First-principles data

r2SCAN meta-GGA run on BaU2O7 (barium diuranate) (I4_1/amd) finished: ΔEf = -3.38 eV/atom; vs experimental value: formation enthalpy = -3237.2 kJ/mol (298.15 K, solution calorimetry)
r2SCAN meta-GGA run on BaAuSi (P63/mmc) finished: computed band gap Eg = 0.00 eV
HSE06 hybrid DFT run on BiF5 (bismuth(V) fluoride) (P4/nbm) finished: computed band gap Eg = 0.00 eV
GGA-PBE run on CeB6 (cerium hexaboride) (Pm-3m), no spin finished: ρ_calc = 4.89 g/cm^3, cohesive energy Ec = 6.49 eV/atom, density of states at the Fermi level = 0.88 per eV per atom; vs experimental value: CeB6 (cubic, Pm-3m): density = 4.87 g/cm³
r2SCAN+rVV10 run on MnCs2Te2 (Ibam) finished: largest site-resolved magnetic moment = 4.33 μB, Js = 0.00 T, energy change from FM to the most stable non-FM ordering = -95 meV per magnetic atom
r2SCAN+D4 run on LiAsTeS (P2_1/m) finished: V/N = 24.4 A^3/atom
HSE06 hybrid DFT run on CaHfO3 (calcium hafnium oxide) (Imma) finished: computed minimum direct band gap = 5.66 eV
PBE0 run on KIF6 (potassium hexafluoroiodate(V)) (Fm-3m) finished: V/N = 25.3 A^3/atom
r2SCAN meta-GGA run on Y2Mn3RuGe4 (P-4m2) finished: computed band gap Eg = 0.00 eV
r2SCAN meta-GGA run on parkerite-type Bi2Rh3Se2 finished: bulk modulus B0 = 54 GPa
r2SCAN+rVV10 run on SmAgSe2 (R-3m) finished: ρ_calc = 7.04 g/cm^3, E_compound − E_competing phases = 51 meV/atom
r2SCAN meta-GGA run on BaMn3S4 (P2) finished: largest site-resolved magnetic moment = 4.01 μB, Js = 0.29 T
r2SCAN meta-GGA run on Y12Mg3Pd2 (I4/mmm) finished: V/N = 29.0 A^3/atom
GGA-PBE run on ErRhZn (Pnma) (remark: 4f levels left out) finished: computed band gap Eg = 0.00 eV
HSE06 hybrid DFT run on AlRbGe2O6 (P1) finished: computed minimum direct band gap = 5.34 eV
r2SCAN meta-GGA run on ReLi2O3 (C2/m) finished: ΔEf = -1.95 eV/atom
r2SCAN+rVV10 run on Li3K4As7Te7O42 (P3) finished: elastic shear modulus = 30.9 GPa, elastic modulus (E) = 78.2 GPa
r2SCAN meta-GGA run on TaZr2B6 (P6/mmm) finished: net magnetic moment μ = 0.00 μ_B/atom
GGA-PBE run on MnLaSi (P4/nmm) finished: largest site-resolved magnetic moment = 1.89 μB, Js = 0.35 T, spin polarization ratio at the Fermi energy (absolute value) = 68 %, energy change from FM to the most stable non-FM ordering = 7 meV per magnetic atom; vs experimental value: ordered moment = 3.27 μB (powder, for Mn, 1.4 K, neutron diffraction), saturation moment per atom = 0.08 μB (PbFCl type)
PBEsol, at 300 K with vibrations run on Lu2PbSe4 (Cmc2_1) finished: V(300 K) from PBEsol including phonons = 26.21 A^3/atom
r2SCAN+rVV10 run on α-selenium(I) bromide finished: ρ_calc = 4.41 g/cm^3, E_compound − E_competing phases = 1 meV/atom, cohesive energy Ec = 2.19 eV/atom
r2SCAN meta-GGA run on B2 AgSc finished: computed band gap Eg = 0.00 eV
HSE06 hybrid DFT run on La2GeICl (R3m) finished: computed minimum direct band gap = 0.93 eV
r2SCAN meta-GGA run on Fe2Ca7O10 (R-3m) finished: net magnetic moment μ = 0.00 μ_B/atom